Simulation summary

At the PBEsol+DMFT level, the (11-20) PdAu2 surface (R-3m, #166) (thickness t = 8.5 Å) shows a calculated E_gap of 0.00 eV.

According to hybrid DFT (HSE06), the (010) Ti5WGe2Si2 surface (Cmmm, #65) (thickness t = 8.7 Å) has a calculated E_gap of 0.00 eV.

At the TM level, GaAl2N3 (I-4m2, #119) shows a calculated E_gap of 3.18 eV. Measurements on GaAl2N3 (alloy, P63mc) find a band gap of 4.87 eV (film, optical transmittance and reflectance).

According to DFT (PBEsol), the (110) TaW2Mo surface (F-43m, #216) (thickness t = 9.0 Å) has a calculated E_gap of 0.00 eV.

According to rMS-RPBEl, the (11-20) surface of LaYGa2Al2 (P-3m1) (8.6 Å film) has a calculated E_gap of 0.00 eV.

At the HSE06+D3(BJ) level, a sheet of HfVS2Se2 (Pm) (1 layer) shows a calculated E_gap of 0.00 eV.

According to HSE06+D3, a 2D sheet of ScInS3 (P21/m, #11) (layer number N = 1) has a calculated E_gap of 3.00 eV.

At the hybrid DFT (HSE06) level, the (11-20) La3GeS2 surface (P-3m1, #164) (thickness t = 8.5 Å) shows a calculated E_gap of 0.00 eV.